Al6As5Sb (space group R3, #146), neutral missing As atom (site 3 of 3), periodic cell with 48 atoms by TPSSh → theoretical width of the largest electronic gap close to EF 1.254 eV, net spin magnetisation per cell 1 Bohr magnetons, maximum local spin moment 0.099 Bohr magnetons
Mg2C (space group Fm-3m), Rh substituting for Mg, 2.5% Rh by r2SCAN50 (remark: doubtful: the cell's symmetry or starting geometry may have kept it from a lower structure) → theoretical width of the largest electronic gap close to EF 3.147 eV, theoretical gap between the highest occupied and lowest unoccupied levels 3.147 eV, net spin magnetisation per cell 3 Bohr magnetons, maximum local spin moment 1.804 Bohr magnetons
ordered Cd0.125Zn0.875Se0.125Te0.875 (space group P1, #1) by SCAN+rVV10 → theoretical width of the largest electronic gap close to EF 1.187 eV, theoretical gap between the highest occupied and lowest unoccupied levels 1.187 eV
Sr2AlNbO6 (strontium aluminum niobate) (space group Fm-3m, #225), substitutional Co on the Al site, 1/4 substitution by HSE → theoretical width of the largest electronic gap close to EF 3.839 eV, theoretical gap between the highest occupied and lowest unoccupied levels 3.839 eV
Ag2ZnSnS4 (space group I-42m), Mg substituting for Sn, 1 in 4 by HSE → theoretical width of the largest electronic gap close to EF 0.908 eV, theoretical gap between the highest occupied and lowest unoccupied levels 0.000 eV, maximum local spin moment 0.166 Bohr magnetons
ordered Sn0.125Ge0.875 (space group P-4m2, #115), substitutional Ga on the Sn site, 1/4 substitution by HSE → theoretical width of the largest electronic gap close to EF 0.278 eV, theoretical gap between the highest occupied and lowest unoccupied levels 0.000 eV [experiment: Sn0.125Ge0.875 (alloy, Fd-3m): band gap 0.49 eV (film, 4 K, photoluminescence peak)]
chalcopyrite cadmium silicon phosphide, substitutional Be on the Cd site, 1/8 substitution by HSE12 → theoretical width of the largest electronic gap close to EF 2.116 eV, theoretical gap between the highest occupied and lowest unoccupied levels 2.116 eV [experiment: undoped CdSiP2 (chalcopyrite, I-42d): band gap 2.2 eV (0 K)]
CoC6N6H3 (hexacyanocobaltic acid) (space group P-31m, #162), neutral N self-interstitial, periodic cell with 32 atoms by HISS → theoretical width of the largest electronic gap close to EF 6.966 eV, theoretical gap between the highest occupied and lowest unoccupied levels 6.966 eV, net spin magnetisation per cell 3 Bohr magnetons, maximum local spin moment 2.753 Bohr magnetons
stannite-type copper cadmium tin sulfide by LC-ωPBE → theoretical width of the largest electronic gap close to EF 6.165 eV, theoretical gap between the highest occupied and lowest unoccupied levels 6.165 eV [experiment: band gap 1.39 eV (tetragonal)]
Gd12AsO17 (space group P31m, #157) by HSE12s → theoretical width of the largest electronic gap close to EF 2.186 eV, theoretical gap between the highest occupied and lowest unoccupied levels 1.065 eV, maximum local spin moment 6.986 Bohr magnetons
CsSnTe2S (space group P-1, #2) by sX-LDA → theoretical width of the largest electronic gap close to EF 1.100 eV, theoretical gap between the highest occupied and lowest unoccupied levels 1.100 eV
HfZrO4 (space group P-4m2), under +1.2% of biaxial strain in the (001) plane by WC → theoretical width of the largest electronic gap close to EF 4.014 eV, theoretical gap between the highest occupied and lowest unoccupied levels 4.014 eV
Ba2AlNbO6 (space group P4/mmm), neutral H interstitial, 30-atom cell by HSE → theoretical width of the largest electronic gap close to EF 2.200 eV, theoretical gap between the highest occupied and lowest unoccupied levels 0.000 eV
ordered Cd0.125Hg0.375Zn0.5S (space group P3m1, #156) by HSE → theoretical width of the largest electronic gap close to EF 1.274 eV, theoretical gap between the highest occupied and lowest unoccupied levels 1.274 eV
Rb2OsO2F4 (space group C2/m, #12), neutral missing F atom, periodic cell with 36 atoms by HSE → theoretical width of the largest electronic gap close to EF 1.296 eV, theoretical gap between the highest occupied and lowest unoccupied levels 1.210 eV, net spin magnetisation per cell 1 Bohr magnetons, maximum local spin moment 0.430 Bohr magnetons
FrAgGeF6 (space group P312, #149), neutral F self-interstitial, periodic cell with 27 atoms by HSE → theoretical width of the largest electronic gap close to EF 3.685 eV, theoretical gap between the highest occupied and lowest unoccupied levels 1.553 eV, net spin magnetisation per cell 1 Bohr magnetons, maximum local spin moment 0.315 Bohr magnetons